First-principles data

Within r2SCAN+D3(BJ)-ATM, CaZn₂Si₂(100) surface (I4/mmm, #139) (4.2 Å film) is found to have a surface energy of 1.14 J/m². The (100) surface of FePdP (P4/nmm) (7.2 Å film) was studied in SevenNet-l3i5 (machine-learned potential), where its surface energy equals 1.54 J/m². Within MACE-MPA-0+D3(BJ) (machine-learned potential), cadmium monoxide (Pm-3n, #223) is found to have an energy of formation of -1.06 eV per atom. Experimentally, CdO (Fm-3m) has a formation enthalpy of -258.4 kJ/mol (298 K, Kubaschewski thermochemical tables). Ga₂AlAs₂P (F222, #22) was studied in DFT-PBEsol, where its density of states within about 0.4 eV of the Fermi level equals 0.333 states/eV per atom.